Calculated properties

Formula; Space group; Case; Functional; Remark; Result; expt.
Pb₂CdSnSe₄; R3m; +1.6% uniaxial strain along [0001], other dimensions held; HSE; -; "mean distance to the nearest neighbour 2.945 Å; shortest distance from Sn to its first shell of neighbours 2.959 Å; longest distance from Sn to its first shell of neighbours 3.086 Å"; -
In₂SnF₄; I4/mmm; -; DFT-LDA; -; volume 17 Å³ per atom; -
monoclinic AgCNS; -; at 8 GPa; r²SCAN; without LO-TO splitting; top optical phonon 2214 cm⁻¹; AgCNS (C2/c) at ambient pressure: highest zone-centre phonon 2150 cm⁻¹ (powder, Raman)
NiAlAs; F-43m; -; HSE; -; "density of states within about 0.2 eV of the Fermi level 0.165 states/eV per atom; mean Fermi velocity 6.262 10⁵ m/s; shear modulus (Hill average) 46.98 GPa; Young's modulus (Hill average) 126.0 GPa; elastic constant C11 172.9 GPa; elastic constant C12 111.4 GPa"; -